[DFT-r2SCAN] NaTaW₃S₈ in P6₃/mmc: average volume per atom = 21 Å^3/atom
[DFT-r2SCAN] Ta₂Fe₃AlSb in R3m: average volume per atom = 15 Å^3/atom
[DFT-r2SCAN] K2Si2O5 in Ibam: average volume per atom = 16 Å^3/atom; vs experiment: K2Si2O5 (Cc): volume = 15.15 Å³/atom (150 K, diffraction)
[DFT-r2SCAN] Y₄Ga₂O₉ in P2₁/c: average volume per atom = 14 Å^3/atom
[r2SCAN+rVV10] ScSbSe₃ in P2₁/c: average volume per atom = 27 Å^3/atom
[r2SCAN+rVV10] InGeSe₃ in P3̄1m: average volume per atom = 26 Å^3/atom
[r2SCAN+rVV10] TlGeCl3 in Pc: average volume per atom = 28 Å^3/atom
[DFT-r2SCAN] Nd₃Ru₄Ge₁₃ in Pm3̄n: average volume per atom = 19 Å^3/atom
[DFT-r2SCAN] CsHf₁₂B₁₆Bi₇ in P3m1: average volume per atom = 18 Å^3/atom
[DFT-r2SCAN] HfAs2O7 in P21: average volume per atom = 16 Å^3/atom
[r2SCANh] Ag₁₅Al₁₆Se₂₄S₈Br in P1: average volume per atom = 24 Å^3/atom
[DFT-r2SCAN] WPt₈Cu in I4/mmm: average volume per atom = 15 Å^3/atom
[DFT-PBEsol] In3Al3SiS8 in P222: average volume per atom = 23 Å^3/atom
[DFT-r2SCAN] LiCaLaWO₆ in P2₁: average volume per atom = 14 Å^3/atom
[DFT-r2SCAN] Sc9Co4Ga3 in P4/mmm: average volume per atom = 18 Å^3/atom
[r2SCAN+U+rVV10] NaNi₂AlO₆ in Pmm2: average volume per atom = 11 Å^3/atom